Computed values

At the DFT (PBEsol) level, orthorhombic MnSTe(100) [Pca21, orthorhombic] (slab thickness = 5.9 Å) (remark: doubtful) shows a D(E) averaged from about 0.2 eV below to about 0.2 eV above EF of 0.419 states/eV per atom and an electron spin polarization in an energy window around EF of -59.94 %.
According to WC, a tellurium dopant on a selenium site (site 3 of 5) in trigonal Cd6SSe5 [P3m1, trigonal] (on 1 of 15 sublattice sites) has a theoretical maximum bandgap in the neighbourhood of the Fermi energy of 0.459 eV and a theoretical E_LUMO − E_HOMO of 0.459 eV.
According to DFT (PBEsol), orthorhombic AsPTa2(100) [Imm2, orthorhombic] (slab thickness = 8.4 Å) has an E_surf of 2.74 J/m^2.
At the vdW-DF-cx level, a neutral vacant germanium site in tetragonal CGe2Si3 [I-4m2, tetragonal] (calculated in a cell of 30 atoms) (remark: doubtful) shows a D(E) averaged from about 0.4 eV below to about 0.4 eV above EF of 0.065 states/eV per atom.
According to DFT (PBEsol), orthorhombic O4RuTi(010) [Cmmm, orthorhombic] (slab thickness = 13.2 Å) has a D(E) averaged from about 0.2 eV below to about 0.2 eV above EF of 0.553 states/eV per atom, an electron spin polarization in an energy window around EF of -12.21 % and a largest atomic spin magnetic moment of 0.372 μ_B.
According to DFT (LDA), Nb(110) (slab thickness = 9.2 Å) has a D(E) averaged from about 0.2 eV below to about 0.2 eV above EF of 1.221 states/eV per atom.
According to DFT (r2SCAN), a thin film exposing the (100) face of GaSb (thickness ≈ 11 Å, P substituted for the outermost Sb) has an electron work function of 4.61 eV.
At the DFT (LDA) level, monoclinic MoTe4Zr [P21/m, monoclinic] (remark: doubtful: it includes the strain energy of another functional's geometry) shows a formation energy of -0.48 eV/atom.
At the BLYP level, ilmenite MgO3Ti(0001) (slab thickness = 4.6 Å) shows an electron affinity χ of 1.41 eV.
According to DFT (PBEsol), monoclinic AlO4Ta(001) [C2/m, monoclinic] (slab thickness = 12.3 Å) has an E_surf of 0.90 J/m^2.
At the DFT (PBE) level, tetragonal AlN2Sc(110) [P4/mmm, tetragonal] (slab thickness = 8.5 Å) shows a VBM depth below vacuum of 3.52 eV.
According to DFT (PBE), a neutral vacant tin site (next to 6 Au) in hexagonal AuCuSn2 [P-6m2, hexagonal] (calculated in a cell of 32 atoms) has a D(E) averaged from about 0.4 eV below to about 0.4 eV above EF of 0.345 states/eV per atom.
At the DFT (PBEsol) level, rhombohedral Co2PSbZr2(11-20) [R3m, rhombohedral] (slab thickness = 4.2 Å) shows a VBM depth below vacuum of 3.30 eV.
According to DFT (PBEsol), a tungsten dopant on a titanium site in trigonal Al2C2Hf3Ti [P3m1, trigonal] (on 1 of 4 sublattice sites) has a D(E) averaged from about 0.4 eV below to about 0.4 eV above EF of 0.343 states/eV per atom.
At the DFT (PBE) level, monoclinic FePdSi2(001) [P21, monoclinic] (slab thickness = 18.7 Å) (remark: doubtful) shows an E_surf of 1.55 J/m^2.
At the DFT (LDA) level, a sheet of HfSnS4 [C2/m] (2 layers) (remark: doubtful: the gap is so narrow that the bands may be crossed or inverted) shows a theoretical Eg of 0.14 eV.
At the DFT (PBEsol) level, AlSb(110) (slab thickness = 8.7 Å) shows an electron affinity χ of 4.24 eV. In the lab, it shows an electron affinity of 3.6 eV ((110) face, photoelectric threshold minus the band gap).
At the r²SCAN+rVV10 level, WVS4 [P-6m2] shows a D(E) averaged from about 0.4 eV below to about 0.4 eV above EF of 0.161 states/eV per atom, an electron spin polarization in an energy window around EF of -38.06 % and a largest atomic spin magnetic moment of 0.957 μ_B.
According to DFT (PBEsol), tetrataenite (FeNi) has a net magnetic moment μ of 1.57 μ_B/atom. In the lab, FeNi (alloy, Fm-3m) shows a saturation moment per atom of 1.64 μB (magnetic induction).
At the r²SCAN0 level, tetragonal O4PaY(110) [I41/amd, tetragonal] (slab thickness = 7.5 Å) shows a VBM depth below vacuum of 6.38 eV.
According to DFT (PBEsol), a neutral bismuth-on-indium antisite in a sheet of BiBr6In (in-plane strain εxx = εyy = +2.4%, 32 atoms per cell) has a thickness excluding van der Waals radii of 3.356 Å, an average displacement of first-nearest-neighbor atoms away from the defect site of 0.172 Å and a max. displacement of host atoms of 0.188 Å.
According to PBE+D3(BJ)-ATM, an antimony dopant on a tellurium site (site 3 of 3) in monoclinic La4S3Te3 [Cm, monoclinic] (on 1 of 9 sublattice sites) has a total magnetization of the cell of 1 μ_B and a largest atomic spin magnetic moment of 0.361 μ_B.
At the MEAM (force field) level, orthorhombic CoFeMn2 [Immm, orthorhombic] shows a V/N of 11.8 Å³/atom.
According to DFT (PBEsol), a sulfur dopant on a selenium site in tetragonal MgSc2Se4 [I41/amd, tetragonal] (on 1 of 16 sublattice sites) has a theoretical maximum bandgap in the neighbourhood of the Fermi energy of 1.010 eV and a theoretical E_LUMO − E_HOMO of 1.010 eV. Experiment gives MgSc2Se4 (Fd-3m) an optical gap of 2.3 eV (a weak edge, below a stronger one near 2.8 eV, at 295 K, from a Tauc plot of absorption, on a powder).